{"formula": "CuPt-ordered Ga₀.₅Al₀.₅As", "sg": "R3m", "xc": "GFN1-xTB (tight binding)", "volume [Å³ per atom]": 22.8}
{"formula": "orthorhombic As1 Cl1 Ga2", "sg": "Pmn2₁", "case": "-1% biaxial strain parallel to (001)", "xc": "GGA-PBEsol", "volume [Å³ per atom]": 25.7}
{"formula": "roquesite (copper indium sulfide)", "xc": "GGA-PBE", "volume [Å³ per atom]": 21.9, "lab value": "volume = 21.04 Å³/atom (diffraction)"}
{"formula": "monoclinic Cr1 Mo2 N4 Nb1", "sg": "P2/m", "case": "[100] axis strained uniaxially by +2.25%", "xc": "GGA-PBEsol", "volume [Å³ per atom]": 9.7}
{"formula": "monoclinic La1 O9 Ta3", "sg": "C2/m", "case": "[001] axis strained uniaxially by -1.6%", "xc": "SevenNet-0 (machine-learned potential)", "volume [Å³ per atom]": 14.4, "lab value": "unstrained La1 O9 Ta3 (Pnma): volume = 12.11 Å³/atom (diffraction)"}
{"formula": "trigonal Bi4 Pb1 Te7", "sg": "P-3m1", "xc": "rev-vdW-DF2", "volume [Å³ per atom]": 34.7}
{"formula": "rhombohedral MnGeO₃ (manganese metagermanate)", "sg": "R3c", "xc": "GGA-PBEsol", "volume [Å³ per atom]": 9.9, "lab value": "MnGeO3 (Pbca): volume = 12.07 Å³/atom (diffraction)"}
{"formula": "monoclinic N1 Ti1 W1", "sg": "Cm", "xc": "LDA", "volume [Å³ per atom]": 11.7}
{"formula": "rhombohedral ordered In₀.₅GaAl₀.₅Se₃", "sg": "R3", "xc": "GGA-PBEsol", "volume [Å³ per atom]": 22.0}
{"formula": "trigonal Mo1 Nb1 S1 Se3", "sg": "P3m1", "xc": "optB88-vdW", "volume [Å³ per atom]": 21.5}
{"formula": "purple gold (AuAl₂)", "case": "at 8 gigapascals", "xc": "GGA-PBEsol", "volume [Å³ per atom]": 17.0, "lab value": "AuAl2 (Fm-3m) at ambient pressure: volume = 18.00 Å³/atom (diffraction)"}
{"formula": "orthorhombic Al3 Co1 Cu1 Ni1", "sg": "Amm2", "xc": "r²SCAN", "volume [Å³ per atom]": 11.9}